Within rVV10, V5Se2 (I4/mmm) is found to have an average volume per atom of 16 Å^3/atom.
Sc2CoGa (P4/mmm) was studied in LDA, where its calculated band gap equals 0.0 eV.
HfPd6Ge4 (P-6m2) (on the lattice of Ni6HfGe4) was studied in vdW-DF2, where its near-Fermi-level density of states (DOS, window half-width ≈ 0.4 eV) equals 0.382 states/eV per atom.
Within TPSS, Ni2HfSi2 (I4/mmm) (-1% uniaxial strain along [110]) is found to have a near-Fermi-level density of states (DOS, window half-width ≈ 0.2 eV) of 0.529 states/eV per atom.
Within PBEsol, CuRbC2 (P42/mmc) is found to have a G_VRH of 14.14 GPa, an E_Hill of 36.75 GPa, an elastic stiffness coefficient c11 of 175.7 GPa, an elastic stiffness coefficient c12 of 3.50 GPa and an elastic stiffness coefficient c13 of 7.40 GPa.
As measured, AgTi (P4/mmm) has a volume of 17.17 Å³/atom (diffraction). Within r2SCAN-L, AgTi (I41/amd) is found to have an average volume per atom of 17 Å^3/atom.
Within TM, InKSe2 (I-42d) is found to have a ΔHf of -0.9 eV/atom.
AlCoCl6 (C2/c) was studied in optB88-vdW, where its average volume per atom equals 21 Å^3/atom.
C14H20CuF12N2O2 (P2/c) (at 1.5 GPa) was studied in LDA, where its highest spin magnetic moment among all atomic sites equals 0.498 μ_B.
HgCd2Mg3Se6 (P3m1) was studied in HSE06, where its calculated Eg (direct) equals 1.614 eV and its hole effective mass (harmonic mean over directions) equals 0.398 m₀.
Within rSCAN, GaCrB2O6 (R-3) (+2.25% uniaxial strain along [0001], other dimensions held) is found to have a highest spin magnetic moment among all atomic sites of 2.748 μ_B.
Within SOGGA11-X, KTlI2 (R-3m) is found to have an elastic stiffness coefficient c33 of 19.57 GPa, an elastic stiffness coefficient c44 of 10.05 GPa, an isotropic Poisson ratio (VRH) of 0.308, a longitudinal acoustic velocity (polycrystalline average) of 2.205 km/s, a vt (polycrystal) of 1.160 km/s and a Debye temperature (elastic) of 107.8 K.
Zr3Pd2NiAl3 (P-62m) was studied in TPSS, where its calculated band gap equals 0.0 eV.
TiBi2CaO6 (R3) was studied in HSE06, where its calculated Eg (direct) equals 4.144 eV and its median optical excitation energy equals 7.080 eV.
BaMgCu (P4/nmm) was studied in HSE06, where its calculated band gap equals 0.0 eV.
Within PBEsol, Ga2ZnRh2La3 (Amm2) is found to have a calculated band gap of 0.0 eV.
TiGeSi2O8 (P3) was studied in PBEsol (remark: doubtful), where its hole effective mass (harmonic mean over directions) equals 2.097 m₀.
Within MACE-MPA-0+D3(BJ) (machine-learned potential), Al4Ga2P3As3 (Pm) is found to have a Debye temperature (elastic) of 391.0 K.
Within r2SCAN, AuW2Se4 (Fd-3m) is found to have an isotropic Poisson ratio (VRH) of 0.478, a longitudinal acoustic velocity (polycrystalline average) of 3.429 km/s, a vt (polycrystal) of 0.703 km/s and a Debye temperature (elastic) of 85.74 K.
Pb3MgS2SeTe (I4mm) was studied in r2SCAN, where its median optical excitation energy equals 3.287 eV.
PbGe3C2 (P3m1) (-2.25% biaxial strain in the (11-20) plane) was studied in r2SCAN+D3(BJ), where its near-Fermi-level density of states (DOS, window half-width ≈ 0.2 eV) equals 0.108 states/eV per atom.
Within PBEsol, SnSc6Te4S (C2/m) is found to have a Debye temperature (elastic) of 301.7 K.
Within SevenNet-l3i5 (machine-learned potential), RuCuCe2Si2 (P-4m2) is found to have an average volume per atom of 19 Å^3/atom.
In experiments on Mg5Eu (P63/mmc), the volume is 28.07 Å³/atom (diffraction). Mg5Eu (P6/mmm) was studied in SevenNet-l3i5 (machine-learned potential), where its average volume per atom equals 27 Å^3/atom.
Within MACE-MPA-0 (machine-learned potential), BaNbN2O8 (P-3m1) is found to have a lowest Γ-point phonon frequency excluding acoustic modes (imaginary reported as negative) of -125.0 cm-1.
Ni2Mn3CoFe2 (R3m) was studied in PBEsol (remark: doubtful), where its magnetic moment per atom equals 0.4 μ_B/atom.
CuCoP (F-43m) was studied in LDA+SOC, where its near-Fermi-level density of states (DOS, window half-width ≈ 0.2 eV) equals 0.795 states/eV per atom.
Within AM05, Hf2SiGe3 (C2) is found to have a calculated band gap of 0.0 eV.
Zn2Mg2SiGeO8 (Cm) (at 12 GPa) was studied in rigid-ion Morse (force field), where its average volume per atom equals 10 Å^3/atom.
Within PET-OMat-S (machine-learned potential), InRh2Fe (Pm-3m) is found to have a ΔHf of -0.2 eV/atom.
GaAgMg2Te3Se (Cm) (Cm order with 50% unlike pairs) was studied in PBEsol, where its average volume per atom equals 30 Å^3/atom.
Within PBEsol, ZnCa2Ge (Fm-3m) (on the lattice of Ca2ZnSn) is found to have a calculated band gap of 0.0 eV.